Calculated properties

formula, space group, system, method, remark, result, expt.
B2 CoTi, -, -, vdW-DF-cx, -, cell volume per atom 13 Å3/atom, -
Hf2TiSnO8, Immm, "+1.5% uniaxial strain along [010], other dimensions held", DFT (PBEsol), -, mean nearest-neighbor separation 2.021 angstrom; shortest Hf nearest-neighbour distance 2.072 angstrom; longest Hf bond length in the first coordination shell 2.086 angstrom, -
ScInN2, R-3m, at 12 GPa, DFT (PBEsol), -, theoretical band gap E_g 1.8 eV, -
MgZnCl4, P2/m, on the lattice of CdZnCl4, rVV10, -, theoretical band gap E_g 3.5 eV, -
NbO₄Zr, "P2₁, No. 4", -, SevenNet-0 (machine-learned potential), -, min. optical phonon freq. at Γ (imag. as negative) 93.88 1/cm, -
RbMnTe2, I-4m2, +3% biaxial strain in the (100) plane, DFT (PBE), -, mean density of states in a window of roughly ±0.2 eV centred on E_F 0.440 states/eV per atom; mean magnitude of the group velocity on the Fermi surface 3.593 10⁵ m/s; electron spin polarization in an energy window around E_F 99.90 %; maximum atom-resolved spin moment 3.792 Bohr magnetons; total energy per atom referenced to zero strain 6.270 meV/atom; average in-plane stress (tensile positive) 1.075 GPa, -
Nb₂Se₅, "Pmm2, No. 25", -, DFT (PBEsol), -, formation energy -0.4 eV per atom, -
FFeO, "Pmn2₁, No. 31", -3.6% biaxial (001) strain at constant perpendicular cell length, r2SCAN meta-GGA, doubtful, total energy per atom referenced to zero strain 33.96 meV/atom, -
O₂Si, "Pna2₁, No. 33", "uniaxially strained by +3% along [001], zero transverse strain", DFT (PBE), -, reciprocal of the direction-averaged inverse hole effective mass 2.304 m_0; total energy per atom referenced to zero strain 2.475 meV/atom; axial stress under uniaxial loading (tensile positive) 1.965 GPa, -
W3Mo2, C2/m, -1% biaxial strain in the (010) plane, DFT (PBE), -, cell volume per atom 16 Å3/atom, -
ordered Ta₀.₂₅Nb₀.₇₅N, "Pmm2, No. 25", biaxially strained by -1% in the (001) plane, AM05, -, mean density of states in a window of roughly ±0.2 eV centred on E_F 0.195 states/eV per atom, -
Mo₂SSeTe₂, "P6̄m2, No. 187", "14% unlike-species pairs, P6̄m2 ordering", r2SCAN meta-GGA, doubtful: it includes the strain energy of another functional's geometry, configurational energy (P3m1 ordering taken as zero) 0.696 meV/atom, -
rock-salt LaP, Fm-3m, -, PET-OMAD-S (machine-learned potential), -, cell volume per atom 27 Å3/atom, volume 27.34 Å³/atom (diffraction)
Na2LiSbO4, P-6m2, -1% biaxial strain in the (0001) plane, r2SCAN+D3(BJ), -, cell volume per atom 12 Å3/atom, -
ordered Zn₀.₅Cd₀.₅Te, "P4̄m2, No. 115", at 3 gigapascals, DFT-LDA, -, cell volume per atom 28 Å3/atom, -
C₂NbTi, "P6̄m2, No. 187", -, DFT (PBE), -, min. optical phonon freq. at Γ (imag. as negative) 140.0 1/cm, -
Ta2CAl, R-3m, -, DFT (PBE), -, mean density of states in a window of roughly ±0.2 eV centred on E_F 0.648 states/eV per atom; mean magnitude of the group velocity on the Fermi surface 4.090 10⁵ m/s, -
Ba₂O₆SnZr, "P4/mmm, No. 123", -, DFT (PBE), -, C33 274.6 GPa; C44 86.08 GPa, -
Cu5Co3, P-6m2, -, DFT (PBE), -, mean density of states in a window of roughly ±0.2 eV centred on E_F 1.129 states/eV per atom; electron spin polarization in an energy window around E_F -72.03 %; maximum atom-resolved spin moment 1.655 Bohr magnetons, -
C₆HfTa₅, "P3̄m1, No. 164", -, DFT (PBEsol), -, mean density of states in a window of roughly ±0.4 eV centred on E_F 0.300 states/eV per atom, -
ClKNNb, "P6̄m2, No. 187", -, DFT (PBEsol), -, crystal density 4.630 g/cc; mean nearest-neighbor separation 2.451 angstrom; a-axis lattice constant 3.129 angstrom; unit cell dimension c 15.35 angstrom; mean bond length between the K site and its 3 nearest neighbours 2.641 angstrom, -
Hg2Zn2SeSTe2, P3m1, -, rSCAN, doubtful: so small a gap may close between the k-points, theoretical band gap E_g 0.1 eV, -
Hf6C5N, C2/m, -, optB88-vdW, -, mean density of states in a window of roughly ±0.4 eV centred on E_F 0.143 states/eV per atom, -
Ge2C3, R-3m, at 1.5 GPa, rVV10, -, volumetric change -1.625 %, -
ordered Mg₀.₅Zn₀.₅O, "P4̄m2, No. 115", biaxially strained by -1.2% in the (001) plane, MACE-MPA-0 (machine-learned potential), -, total energy per atom referenced to zero strain 1.170 meV/atom; average in-plane stress (tensile positive) -1.318 GPa, -
N₂RuW, "R3̄m, No. 166", -, PET-OMAD-S (machine-learned potential), without LO-TO splitting, highest-frequency Γ mode without LO–TO splitting 488 1/cm, -
InAgBr2, R3m, -, DFT (PBEsol), -, theoretical band gap E_g 1.7 eV, -
Cr₂FH, "P4̄m2, No. 115", at 6 gigapascals, DFT (PBE), not the ground state, volumetric change -10.99 %, -
Fe3MnSiO7, P63, -, PBE+U, -, a-axis lattice constant 7.986 angstrom; unit cell dimension c 4.894 angstrom, -
AgBiO₂, "R3̄m, No. 166", -, DFT (PBEsol), -, "min. optical phonon freq. at Γ (imag. as negative) 47.42 1/cm; relative permittivity ε_r (electronic contribution, averaged over directions) 6.659; static refractive index n(0) averaged over directions 2.581; birefringence (n_e − n_o) -0.307", -
LiLaAg2, P4/mmm, -, DFT (PBEsol), -, incompressibility 48 GPa, -
MgSnO2, Imma, -2.4% uniaxial strain along [010], HSE06@PBE, -, theoretical smallest direct gap 2.361 eV, -